FeTeSe [P2₁3], without spin polarization by DFT (r2SCAN) → formation energy from the elements -0.1 eV atom⁻¹
La2CdO2Se2 [P42/nmc] by DFT (r2SCAN) → formation energy from the elements -2.7 eV atom⁻¹
Ba₂YInTe₅ [Cmc2₁] by DFT (PBE) → formation energy from the elements -1.3 eV atom⁻¹
Ti₃Ta₅Ru₈ [Pm3̄m] by DFT (PBE) → formation energy from the elements -0.5 eV atom⁻¹
Al₃PSe₃ [Cm] by DFT (r2SCAN) → formation energy from the elements -0.9 eV atom⁻¹
K9(CN2)4(N3) [P-1] by DFT (r2SCAN) → formation energy from the elements -0.5 eV atom⁻¹
ThTeO4 [P2/c] by r2SCANh → formation energy from the elements -2.4 eV atom⁻¹
Be₃BN₃ [P6₃/mmc] by DFT (PBE) → formation energy from the elements -0.9 eV atom⁻¹
Ni3ZnN [Pm-3m] by DFT (r2SCAN) → formation energy from the elements -0.2 eV atom⁻¹
zinc-blende CoO [F-43m] by hybrid DFT (HSE06) → formation energy from the elements -1.5 eV atom⁻¹ [experiment: CoO (Fm-3m): formation enthalpy -1.233 eV/atom]
orthorhombic tin(II) sulfide [Pnma] by DFT (PBE) → formation energy from the elements -0.5 eV atom⁻¹ [experiment: formation enthalpy -100 kJ/mol (298 K)]
Ti3W2O11Cl2 [P-1] by r2SCAN+rVV10 → formation energy from the elements -2.7 eV atom⁻¹
AIS [I4̄m2] by DFT (PBE) → formation energy from the elements -0.3 eV atom⁻¹
Li₂MgSi [F4̄3m] by DFT (r2SCAN) → formation energy from the elements -0.3 eV atom⁻¹
ThRhH₅ [P2₁] by DFT (r2SCAN) → formation energy from the elements -0.5 eV atom⁻¹
TiNbAl [P6₃/mmc] by DFT (r2SCAN) → formation energy from the elements -0.4 eV atom⁻¹
Ca₂Ni₃Ga [R3̄m] by DFT (r2SCAN) → formation energy from the elements -0.3 eV atom⁻¹
Pb₂ThO₄ [I4/mmm] by r2SCAN+rVV10 → formation energy from the elements -2.5 eV atom⁻¹
Ba₂ThO₄ [Pbam] by DFT (r2SCAN) → formation energy from the elements -3.4 eV atom⁻¹
Rh2MnSb [I4/mmm] by DFT (r2SCAN) → formation energy from the elements -0.5 eV atom⁻¹
Ti₃PtB₄ [Pmmm] by DFT (PBE) → formation energy from the elements -1.0 eV atom⁻¹
Pa3Mn2 [P-1] by DFT (r2SCAN) → formation energy from the elements 0.1 eV atom⁻¹
TlBa₂SbO₆ [R3̄] by DFT (r2SCAN) → formation energy from the elements -2.1 eV atom⁻¹
Fr₂MnFeCl₆ [P3̄m1] by r2SCAN+U+rVV10 → formation energy from the elements -1.8 eV atom⁻¹
Co₂FeTaO₆ [R3] by r2SCAN+U → formation energy from the elements -2.1 eV atom⁻¹
NaFe₅O₈ [C2/m] by r2SCAN+U → formation energy from the elements -1.5 eV atom⁻¹
ArCsZnCl3 [P-1] by DFT (r2SCAN) → formation energy from the elements -1.5 eV atom⁻¹
CsTl₃Te₄ [I422] by r2SCAN+rVV10 → formation energy from the elements -0.5 eV atom⁻¹
strontium ferrate(IV) [R3̄m] by r2SCAN+U → formation energy from the elements -2.2 eV atom⁻¹
MgB₂C₄ [Cmcm] by DFT (r2SCAN) → formation energy from the elements 0.3 eV atom⁻¹
Rb₂HgS₂ [I4/mmm] by DFT (r2SCAN) → formation energy from the elements -1.0 eV atom⁻¹
Lu₂ZrO₄Te [P4/mmm] by DFT (r2SCAN) → formation energy from the elements -3.3 eV atom⁻¹